Q: What does r2SCAN give for Ta₇B₂C₆ (space group P6₃/mmc, #194)?
A: The density ρ is 14.07 g/cc, the energy relative to competing phases is 16 meV per atom, the crystal binding energy relative to isolated atoms is 8.27 eV atom⁻¹ and the total density of states (TDOS) at E_F is 0.31 per eV per atom.

Task: estimate the r²SCAN+rVV10 result for TiSb₂ (space group C2/m, #12).
Answer: B_0 80 GPa
Experimentally, TiSb2 (CuAl2-type, I4/mcm) has a bulk modulus of 91 GPa (resonant ultrasound spectroscopy).